Within B3LYP, wolframite InTaO4 (space group P2/c, monoclinic) is found to have an elastic modulus C33 of 309 GPa, an elastic modulus C44 of 81.2 GPa and an elastic modulus C66 of 66.5 GPa.
Within AM05, Ti3AlC2 MAX phase is found to have a cell volume per atom of 12.4 Å3/atom.
Within rev-vdW-DF2, monoclinic WAl4 (space group Cm, monoclinic) is found to have a magnetization M of 0.00 Bohr magnetons per atom.
monticellite (CaMgSiO4) was studied in r²SCAN+D4, where its cell volume per atom equals 12.0 Å3/atom. In the lab, CaMgSiO4 (Pnma) shows a volume of 12.20 Å³/atom (diffraction).
Within B3LYP, AlO(OH) (space group Pmn21) is found to have an elastic modulus C33 of 274 GPa, an elastic modulus C44 of 123 GPa and an elastic modulus C66 of 117 GPa.
antifluorite Rb2S (space group Fm-3m) was studied in BLYP, where its cell length a equals 7.981 angstrom. As measured, Rb2S (Fm-3m) has a = 7.66 Å (CaF2 type).
Pb2(VO)3(SeO3)5 (space group Pnma) was studied in PBE0, where its site-resolved spin magnetic moment of V equals 0.70 Bohr magnetons.
Within LC-ωPBE, wurtzite ZnO (space group P63mc) (on the r2SCAN structure) is found to have a calculated energy gap of 7.74 eV. In experiments on it, the band gap is 3.25 eV (direct).
A15 Cr3Ga was studied in HSE06+D3 (remark: in its own antiferromagnetic order), where its magnetization M equals 0.00 Bohr magnetons per atom.
Within r²SCAN+rVV10, CaZn2N2 (space group P-3m1) is found to have a cell length a of 3.430 angstrom and a cell length c of 5.954 angstrom. Experimentally, it has a = 3.464, c = 6.01 Å (powder X-ray diffraction).
Within revPBE, cubic LuN (space group Fm-3m, cubic) is found to have an enthalpy of formation of -1.60 eV per atom. As measured, it has a formation enthalpy of -339 kJ/mol (rock salt).
hexagonal EuAuSb (space group P63/mmc, hexagonal) was studied in r²SCANh, where its cell length a equals 4.696 angstrom and its cell length c equals 8.539 angstrom. When it is measured, a = 4.669, c = 8.486 Å.